DFT results

We ran r²SCAN on AsGa3N4 in Pmm2 (on the lattice of InGa3N4) and found that its calculated band-gap energy is 0.00 eV.
We ran HSE06 on Cu2MoO4 in C2/c and found that its calculated band-gap energy is 1.98 eV.
We ran HSE06 on wolframite-type MoNiO4 in P2/c, monoclinic (+1.6% [010] uniaxial strain) and found that its calculated band-gap energy is 3.16 eV. Measurements on unstrained MoNiO4 (P2/c) find a band gap of 1.7 eV (polycrystal, 295 K, optical reflectance edge).
When monoclinic Bi2SSeTe in Pm, monoclinic is calculated with HSE06+D3(BJ), the calculated band-gap energy is 0.77 eV.